First-principles data

PdCs2F3Br (Amm2) by PET-MAD-S 1.6 (machine-learned potential) => mean atomic volume 25.8 A^3/atom
In3GaAs3Bi (P4/mmm) by PET-OMAD-S (machine-learned potential) => mean atomic volume 23.8 A^3/atom
SnTiZrPb3O9 (Cm), -1% biaxial strain in the (010) plane by r²SCAN => mean atomic volume 13.5 A^3/atom
trititanium aluminide (Ti3Al) (P63/mmc), +1.2% biaxial strain in the (10-10) plane by GGA-PBEsol => mean atomic volume 16.4 A^3/atom [experiment: unstrained Ti3Al (P63/mmc): volume = 16.72 Å³/atom (300 K, diffraction)]
Yb3AgK2S6 (C2/m) by HSE06 => mean atomic volume 24.3 A^3/atom
Hg2Cd3Te5 (R3m) by Stillinger-Weber (force field) => mean atomic volume 33.9 A^3/atom
FeHf2Si (I-4m2) by GGA-PBEsol => mean atomic volume 16.2 A^3/atom
In5N2As3 (R3m) by PET-OMat-S (machine-learned potential) => mean atomic volume 23.7 A^3/atom